Simulation summary

According to PBEsol, ordered CuSn0.5Si0.5S2 in I-42m (on the lattice of Cu2CoSiS4) (remark: without LO-TO splitting) has a highest Γ-point phonon frequency of 595 cm^-1.
According to r2SCAN, ordered LiTa0.5Nb0.5O3 in Amm2 (+0.5% biaxial strain in the (001) plane) (remark: without LO-TO splitting) has a highest Γ-point phonon frequency of 888 cm^-1.
According to LDA, BClBrI in P2_1/m (remark: without LO-TO splitting) has a highest Γ-point phonon frequency of 883 cm^-1.
According to vdW-DF3-opt2, BiGaK2O4 in P2/m (remark: without LO-TO splitting) has a highest Γ-point phonon frequency of 484 cm^-1.
At the PBEsol level, PbZn3O4 in P-4m2 (remark: without LO-TO splitting) shows a highest Γ-point phonon frequency of 484 cm^-1.
At the r2SCAN level, MnV3 in Cmmm (remark: without LO-TO splitting) shows a highest Γ-point phonon frequency of 279 cm^-1.
At the PET-OMat-S (machine-learned potential) level, Cr2MnMo3V6 in Cmmm (+2.4% uniaxial strain along [010], other dimensions held) (remark: without LO-TO splitting) shows a highest Γ-point phonon frequency of 309 cm^-1.
According to PET-OMat-S (machine-learned potential), Ca2La4Pb2ON in I4/mmm (remark: without LO-TO splitting) has a highest Γ-point phonon frequency of 325 cm^-1.
At the PBEsol level, RbAsS2 in Cc (+1% biaxial strain in the (010) plane) (remark: without LO-TO splitting) shows a highest Γ-point phonon frequency of 426 cm^-1.
According to PET-OMat-S (machine-learned potential), Sr2Ni3 in P-3m1 (remark: without LO-TO splitting) has a highest Γ-point phonon frequency of 257 cm^-1.
At the HSE06 level, CdAg2SiS3Te in Cm (remark: without LO-TO splitting) shows a highest Γ-point phonon frequency of 505 cm^-1.
At the PBEsol level, alpha-IrV in Cmmm (remark: without LO-TO splitting) shows a highest Γ-point phonon frequency of 335 cm^-1.
At the PBEsol level, NbSi2C3 in Imm2 (remark: without LO-TO splitting) shows a highest Γ-point phonon frequency of 772 cm^-1.
At the PET-MAD-S 1.6 (machine-learned potential) level, ZnRu2Nb in Fm-3m (at 10 GPa) (remark: without LO-TO splitting) shows a highest Γ-point phonon frequency of 221 cm^-1.
According to SevenNet-0 (machine-learned potential), ordered In0.2Ga0.8P0.6As0.4 in R3m (at 1.5 GPa) (remark: without LO-TO splitting) has a highest Γ-point phonon frequency of 351 cm^-1.
At the PET-OMat-S (machine-learned potential) level, A15 IrV3 (+1.5% shear strain between [001] and [110]) (remark: doubtful: the differences between the cells may be largely numerical noise or rounding; without LO-TO splitting) shows a highest Γ-point phonon frequency of 332 cm^-1.
According to PET-MAD-S 1.6 (machine-learned potential), Mo2Nb3TaC3 in P3m1 (remark: without LO-TO splitting) has a highest Γ-point phonon frequency of 598 cm^-1.
At the r2SCAN level, Cu2Zr3 in I4/mmm (remark: without LO-TO splitting) shows a highest Γ-point phonon frequency of 225 cm^-1.
At the r2SCAN level, NiV2 in Fmmm (remark: without LO-TO splitting) shows a highest Γ-point phonon frequency of 298 cm^-1.
According to rVV10, ordered SnS0.5Se0.5Te in Pm (remark: doubtful: it relaxed to a cell whose proportions differ from the given one's by over 8%; without LO-TO splitting) has a highest Γ-point phonon frequency of 219 cm^-1.
At the r2SCAN level, NiCuBa2O4 in C2/m (-3% biaxial strain in the (001) plane, other dimensions held) (remark: without LO-TO splitting) shows a highest Γ-point phonon frequency of 595 cm^-1.
According to HSE06, Hf2RuSi2 in Immm (remark: without LO-TO splitting) has a highest Γ-point phonon frequency of 459 cm^-1.
At the PBEsol level, BiGaO4 in Cmmm (+6.75% shear strain between [100] and [001]) (remark: without LO-TO splitting) shows a highest Γ-point phonon frequency of 679 cm^-1.
At the PET-OMAD-S (machine-learned potential) level, Ti2WHfC4 in R3m (on the lattice of TaWTi2C4) (remark: without LO-TO splitting) shows a highest Γ-point phonon frequency of 738 cm^-1.
At the r2SCAN level, Cs2Sr2PBi in P4mm (+3% biaxial strain in the (100) plane) (remark: without LO-TO splitting) shows a highest Γ-point phonon frequency of 184 cm^-1.
Experimentally, BaSi2 (orthorhombic, Pnma) has a highest zone-centre phonon of 486 cm⁻¹ (film, Raman microscopy). According to PBEsol, orthorhombic BaSi2 in Pnma (+1.5% uniaxial strain along [001]) (remark: without LO-TO splitting) has a highest Γ-point phonon frequency of 485 cm^-1.
At the LDA level, ordered MgBr0.5I1.5 in Pm (remark: without LO-TO splitting) shows a highest Γ-point phonon frequency of 278 cm^-1.
According to PBEsol, HgBaCsSb in F-43m (remark: without LO-TO splitting) has a highest Γ-point phonon frequency of 92 cm^-1.
According to r2SCAN+D3(BJ), alpha-NSe (at 1 GPa) (remark: without LO-TO splitting) has a highest Γ-point phonon frequency of 814 cm^-1.
In experiments on unstrained EuC2 (C2/c), the highest zone-centre phonon is 1837 cm⁻¹ (powder, Raman). According to PET-OMat-S (machine-learned potential), EuC2 in I4/mmm (+2% biaxial strain in the (001) plane) (remark: without LO-TO splitting) has a highest Γ-point phonon frequency of 1756 cm^-1.
According to EAM (force field), 4H hexagonal Ag (remark: without LO-TO splitting) has a highest Γ-point phonon frequency of 171 cm^-1.
According to PBEsol, InAgNi4 in Cmmm (remark: without LO-TO splitting) has a highest Γ-point phonon frequency of 248 cm^-1.